DFT results

| formula | space group | case | theory | theoretical VBM–CBM gap [eV] | observed |
|---|---|---|---|---|---|
| Cs-K-Ag-Bi compound Cs3K2AgBi2 | C2/m | - | GGA-PBEsol | 0.58 | - |
| Nb3Rh | Pm-3n | - | LAK | 0.00 | band gap 0 eV (a metal, no gap) |
| KMnTe2 (potassium manganese telluride) | I-4m2 | (100) surface, 4.3 Å slab | vdW-DF-C09 | 0.00 | - |
| La2SbO2(101) surface | I4/mmm | 11.5 Å slab | HSE12s+SOC | 0.00 | La2SbO2 (anti-ThCr2Si2 type tetragonal, I4/mmm): band gap 0.17 eV (film, optical absorption) |
| Ca-Mg-Zn compound Ca2Mg4Zn | - | slab model of the (0001) surface, film thickness ~15 Å, plane indexed on the ordered lattice | LDA | 0.00 | - |
| LaRhGe2 (lanthanum rhodium germanide) | Cmcm | (001) surface, 6.5 Å slab | GGA-PBEsol | 0.00 | - |
| Ta-Pt compound TaPt | P4/mmm | (110) surface, 13.8 Å slab | LDA | 0.00 | bulk TaPt (phase not stated): band gap 0 eV (a metal, no gap) |
| Co-Pt compound CoPt5 | - | slab model of the (110) surface, t_film ≈ 8 Å, surface ∥ parent {100}_cubic | GGA-PBEsol | 0.00 | - |
| YMnPdSi2 (yttrium manganese palladium silicide) | I-4m2 | - | HSE06 | 0.00 | - |
| Yb-Au compound YbAu3 | Pmmn | (100) surface, 7.4 Å slab | HSE06 | 0.00 | - |
| Ti2In3 | P4/m | (100) surface, 10.1 Å film | LDA | 0.00 | - |
| Sr-Mg-La-In compound SrMgLaIn | - | slab model of the (110) surface, about 14 Å thick, with cadmium in place of the outermost indium | vdW-DF2 | 0.00 | - |